Calculated properties

Formula & Space group & System & Method & Result & experiment \\
\hline
As$_{3}$GaIn$_{6}$Sb$_{4}$ & Cm & pressure: 2 GPa & r2SCAN meta-GGA & mean atomic volume 30.1 Å^3/atom & - \\
AuIn$_{2}$ & Fm$\bar{3}$m & - & DFT (PBEsol) & room-temperature resistivity 7.8 μΩ-cm & resistivity = 8 μΩ cm (295 K, quoted from Jan et al.) \\
Pt$_{2}$ScSi$_{2}$ & C2/m & - & SOGGA11 & mean density of states in a window of roughly ±0.2 eV centred on E$_{F}$ 0.337 states/eV per atom & - \\
ordered In$_{0.8}$Al$_{0.2}$As & R3m & - & DFT (PBEsol) & mean atomic volume 27.1 Å^3/atom & - \\